At the HSE03 level, MnPt in P4/mmm shows a theoretical band gap of 0.0 eV. Measurements on it find a band gap of 0 eV (metallic, no gap).
At the r2SCAN+rVV10 level, CoAg2Sn4 in C2/m shows an E_f of 0.0 eV/atom.
According to GW (G₀W₀@PBEsol), Co8P8Te5Se3 in P1 has a theoretical band gap of 0.8 eV.
At the DD-r2SCANH level, C5H11NO5 in Cc (at 2 GPa) shows a theoretical band gap of 9.4 eV.
According to r²SCAN, CoHfNiSi3 in R3m has a theoretical band gap of 0.0 eV.
At the HSE level, Al2La3O9Ti in P-3m1 (under 6 GPa) shows a magnetization M of 0.1 μ_B/atom.
According to DFT-LDA, Cd2PbRb2Se4 in C2/m has an average volume per atom of 29 Å^3/atom.
According to GGA-PBEsol, CaNiO in P42/mmc has an E_f of -1.5 eV/atom.
At the rev-vdW-DF2 level, orpiment (arsenic(III) sulfide) in P21/c (-3.6% axial strain in the [001] direction) shows a harmonic average of the effective mass of holes over crystal directions of 0.824 m_0, a strain-induced change in total energy of 8.526 meV/atom and a σ_uniaxial (tensile > 0) of -3.204 GPa.
According to GGA-PBEsol, CuGe2MnSr in I-4m2 (+1% axial strain in the [001] direction) has an average transverse strain of -0.315 %.
At the GGA-PBEsol level, O4WY in Cmmm ((010)-plane biaxial strain: +3%) shows a DOS near E_F (about ±0.2 eV) of 0.401 states/eV per atom, a strain-induced change in total energy of 33.55 meV/atom and a mean in-plane stress (negative in compression) of 13.76 GPa.
At the DFT-LDA level, As2Bi3Ga3In2 in Imm2 ((001)-plane biaxial strain: +1.5%) shows a DOS near E_F (about ±0.2 eV) of 0.106 states/eV per atom.
According to r2SCAN+rVV10, Nb3NiO8 in Cm has a DOS near E_F (about ±0.4 eV) of 0.191 states/eV per atom, a spin polarization near the Fermi level of -5.33 % and a largest local magnetic moment (spin contribution) of 1.664 μB.
According to PBEsol+U, cubic SrTiO3 in Pm-3m (+2.4% biaxial strain in the (111) plane) has a direction-averaged optical dielectric constant of 5.867 and a n_∞ (orientational average) of 2.422. Experimentally, unstrained SrTiO3 (Pm-3m) has a refractive index of 2.41 (visible light). Experimentally, unstrained SrTiO3 (cubic perovskite, Pm-3m) has an electronic permittivity of 5.1 (single crystal, ellipsometry).
According to HSE, cadmium cyanamide in R-3m (applied [11-20]–[0001] shear of +3.6%) has a theoretical minimum direct band gap of 3.673 eV, a strain-induced change in total energy of 0.762 meV/atom and a σ_shear of 0.506 GPa.
At the r²SCAN level, tetragonal BTO (applied [100]–[001] shear of +5.4%) shows a strong-absorption edge at α = 10 × 10⁴ cm⁻¹ of 3.350 eV, a reflectance at 589 nm of 18.27 %, a RI at 589 nm of 2.493, an imaginary part of the refractive index at 589 nm of 0.000, a RI at 193 nm of 1.915 and an imaginary part of the refractive index at 193 nm of 0.807. In the lab, unstrained BaTiO3 (P4mm) shows a refractive index of 2.4 (average).